Sr6PtBi2 [P-62m, #189]; r²SCAN+rVV10; average atomic basin volume of strontium from Bader analysis: 23.9 Å^3; average atomic basin volume of platinum from Bader analysis: 59.9 Å^3; average atomic basin volume of bismuth from Bader analysis: 59.8 Å^3
La3Mg2Au3Sn [Amm2]; r2SCAN; ωp: 2.61 eV; root mean square (RMS) electron velocity on the Fermi surface: 3.54 ×10⁵ m/s; ρ0 × λ: 27.1 ×10⁻¹⁶ Ω m²; minimum plasma frequency: 1.87 eV; maximum Drude plasma frequency: 3.50 eV; product of resistivity and electron mean free path along the most favourable axis: 15.8 ×10⁻¹⁶ Ω m²
SrGa2Sn2 [I4/mmm, #139]; r2SCAN; volume per atom: 25.9 A^3/atom
Mg3Al4 [R-3m]; r2SCAN; Al 3p contribution to N(EF) in states per eV per Al atom: 0.30
K2IrBr2F4 [C2/m, #12]; r2SCAN; closest Ir–F contact distance: 1.94 angstrom; closest Ir–Br contact distance: 2.49 angstrom; closest K–F contact distance: 2.73 angstrom
Sr6As3P [P21/c, #14]; r²SCAN+rVV10; average atomic basin volume of strontium from Bader analysis: 23.0 Å^3; average atomic basin volume of arsenic from Bader analysis: 52.9 Å^3; average atomic basin volume of phosphorus from Bader analysis: 45.3 Å^3
Co2V2O7 [C2/m, #12]; r²SCAN+U; closest V–O contact distance: 1.70 angstrom; closest Co–O contact distance: 2.05 angstrom
Mg2MnAu9 [P4/mmm]; r2SCAN; number of electrons in occupied 3d states per Mn atom: 5.4; band center ε_3d − EF of occupied Mn states: -3.82 eV; number of electrons in occupied 5d states per Au atom: 9.8; band center ε_5d − EF of occupied Au states: -4.81 eV
beta-PdCl2; HSE06; theoretical E_gap: 2.54 eV
C3H7Br2NO2Pb [P21/c, #14]; r²SCAN+rVV10; volume per atom: 12.5 A^3/atom [experimental value: volume = 12.67 Å³/atom (82 K, diffraction)]
Ta2Nb10InSn3 [Pmmm, #47]; r2SCAN; formation energy from the elements: -0.16 eV/atom
Fe3NiIr2 [Cmmm, #65]; r2SCAN; modulus of elasticity in shear: 109 GPa; modulus of elasticity: 281 GPa; ν: 0.29; density: 13.3 g/cm^3; bulk modulus: 226 GPa; Ranganathan–Ostoja-Starzewski anisotropy index: 1.4
alpha-ZrI2; r²SCAN+rVV10; theoretical minimum direct band gap: 0.39 eV; theoretical SOC-corrected band gap: 0.28 eV [experimental value: band gap = 0.1 eV (α (β-MoTe2 type), approximate, electrical)]
BaPtS3 [P63/mmc, #194]; r²SCAN shifted to the HSE06 gap; refractive index at 589 nm (E ⊥ c): 3.36; refractive index for 589 nm light polarised parallel to the c-axis: 3.71
ScRhP [Pnma, #62]; r2SCAN; real permittivity ε′ at 633 nm: 6.3; imaginary dielectric function ε2(633 nm): 18
Cs4AgAuP2 [C2/m]; r²SCAN+rVV10; formation energy from the elements: -0.52 eV/atom